rhombohedral VZn3Ga3 (R-3m); GAM; volume: 16.4 A^3/atom
monoclinic Ge6SiC (Cm); DFT (PBEsol); volume: 19.1 A^3/atom
tetragonal Cu4MnTe4 (I-42m); DFT (r2SCAN); volume: 23.4 A^3/atom
Hf2Fe2Cu (C2/c); PET-OMat-S (machine-learned potential); volume: 15.3 A^3/atom
hexagonal CaZnOS (calcium zinc oxysulfide) (P6_3mc); hybrid DFT (HSE06); volume: 17.5 A^3/atom
Pd6Cu6In2Sn (C2/m); DFT (r2SCAN); volume: 14.7 A^3/atom
monoclinic La2Mn2CGe2 (C2/m); DFT (PBEsol); volume: 18.0 A^3/atom
TiNiAl2 (Cmcm); DFT (PBEsol); volume: 14.2 A^3/atom
triclinic As2OS2 (P1); r2SCAN+D3(BJ); volume: 20.7 A^3/atom
monoclinic BiAs3Te3 (Cm); SG4; volume: 26.5 A^3/atom
monoclinic AgAuTe (C2/m); DFT (r2SCAN) (remark: doubtful: it relaxed to a cell whose proportions differ from the given one's by over 8%); volume: 25.4 A^3/atom
monoclinic TaTe2Br2 (C2/m); DFT (PBEsol); volume: 27.4 A^3/atom
orthorhombic Nb2RhAu2 (Immm); DFT (PBEsol); volume: 16.2 A^3/atom
orthorhombic Cu3Al (Immm); DFT (r2SCAN); volume: 12.1 A^3/atom
tetragonal Ti2RhPtCu2Al2 (P-4m2); r2SCAN+SOC; volume: 14.0 A^3/atom
V4AuC2S (P-6m2); DFT (r2SCAN); volume: 11.8 A^3/atom
tetragonal Rh2NiZn3 (P4/mmm); DFT (r2SCAN); volume: 12.8 A^3/atom
orthorhombic HfNb2WSi2 (Fmm2); DFT (r2SCAN); volume: 16.3 A^3/atom
cubic aluminum arsenide; DFT (PBEsol); volume: 23.0 A^3/atom; vs expt.: volume 22.67 Å³/atom (diffraction)
Sc5Co2 (C2/c); DFT (r2SCAN); volume: 19.6 A^3/atom
orthorhombic Cu3NiAl6 (Amm2); hybrid DFT (HSE06); volume: 13.8 A^3/atom
hexagonal La3AuAl3Si2 (P-62m); PET-OMat-S (machine-learned potential); volume: 22.7 A^3/atom
tetragonal ordered Hf0.75Zr0.25InN2 (I4mm); DFT (r2SCAN); volume: 12.2 A^3/atom
tetragonal Zr2CoNiBi2 (P-4m2); DFT (r2SCAN); volume: 20.0 A^3/atom